Computed values

compound, space group, case, method, result, experiment
cubic OsKO₃, -, -, r2SCAN meta-GGA, density 7.81 g/cm³; cohesive energy 4.93 eV/atom, -
WU₂C₃, P6₃/mmc, -, r2SCAN meta-GGA, largest atomic moment 1.02 μB; magnetisation 0.00 T; size of the spin polarisation at Fermi level 0.0 %; lead of parallel spins over the best other order -45 meV per magnetic atom, -
Na₂ICl₃, P6₃/mmc, -, HSE06 hybrid DFT, computed band gap 2.4 eV, -
AlMgSiN₃, P2₁, -, "PBEsol, quasi-harmonic to first order", mean linear thermal expansion at 300 K by PBEsol 3.8 10⁻⁶/K; mean linear thermal expansion from 300 to 1000 K by PBEsol 5.7 10⁻⁶/K; mean Grüneisen parameter at 300 K by PBEsol 0.86, -
Co₄Fe₇Si₅, Amm2, -, r2SCAN meta-GGA, density 7.48 g/cm³; energy above competing phases 28 meV/atom; cohesive energy 5.00 eV/atom; states at Fermi level 0.31 per eV per atom, -
Hf₂LaTlS₆, Pmn2₁, -, r2SCAN+rVV10, bulk modulus 82 GPa, -
CeRbSe₄, P4/nbm, -, r2SCAN meta-GGA, largest atomic moment 0.96 μB; magnetisation 0.06 T; lead of parallel spins over the best other order 0.0 meV per magnetic atom, -
CuInSe2, P3m1, -, r2SCAN meta-GGA, magnetic moment 0.0 μB per atom, -
Co₂Mn₂GeSi, Pmc2₁, -, r2SCAN meta-GGA, magnetic moment 1.3 μB per atom, -
AcCuOS, P4/nmm, -, r2SCAN meta-GGA, density 7.74 g/cm³; energy above competing phases -20 meV/atom; cohesive energy 5.54 eV/atom, -
Co₅O₈, C2/m, -, r2SCAN+U, volume 10 Å³ per atom, -
Ta₃MgC₄, I4/mmm, -, DFT (PBEsol), density 11.71 g/cm³; states at Fermi level 0.21 per eV per atom, -
MoAlLi₂O₄, P2/c, -, r2SCAN+U, magnetic moment 0.0 μB per atom, -
MnP-type VAs, Pnma, -, DFT (PBE), formation energy -0.5 eV per atom, -
BiMgCs, P4/nmm, -, r2SCAN+rVV10, bulk modulus 20 GPa, -
NaTiO₄B, P6̄c2, -, r2SCAN meta-GGA, volume 11 Å³ per atom, -
Ho2(BF4)3F3, Pc, -, HSE06 hybrid DFT, formation energy -3.5 eV per atom, -
AlRuCoZr, P4₂/mmc, -, r2SCAN meta-GGA, largest atomic moment 0.95 μB; magnetisation 0.00 T; size of the spin polarisation at Fermi level 0.0 %; lead of parallel spins over the best other order -25 meV per magnetic atom, -
double perovskite calcium magnesium tungstate, -, -, r2SCAN meta-GGA, volume 12 Å³ per atom, "volume 11.60 Å³/atom (293 K, diffraction)"
Pd₂Yb, Fd3̄m, -, r2SCAN meta-GGA, volume 18 Å³ per atom, -
KAs₄O₆Br, P6/mmm, -, rev-vdW-DF2, magnetic moment 0.0 μB per atom, -
Cu₂Rh, P3̄m1, non-spin-polarized, r2SCAN meta-GGA, formation energy 0.0 eV per atom, -
Tl₂IrLiH₆, P3̄m1, -, HSE06 hybrid DFT, computed least direct gap 3.19 eV, -
thallium(I) orthovanadate (Tl₃VO₄), Imm2, -, r2SCAN+rVV10, density 8.01 g/cm³; energy above competing phases -32 meV/atom; cohesive energy 4.61 eV/atom, -